DFT results

* Nb3C2 (P6_3/mmc): r2SCAN volume 13.4 Å³ per atom
* vacancy-ordered double perovskite cesium hexaiodoplatinate(IV): PET-OMat-S (machine-learned potential) volume 45.3 Å³ per atom [experimental value: volume 40.73 Å³/atom (diffraction)]
* Sc2Au2O3Se3 (C2), -1% strain applied along the [100] axis: PBEsol volume 17.6 Å³ per atom
* KBi2TaO6 (P4mm): r2SCAN volume 15.6 Å³ per atom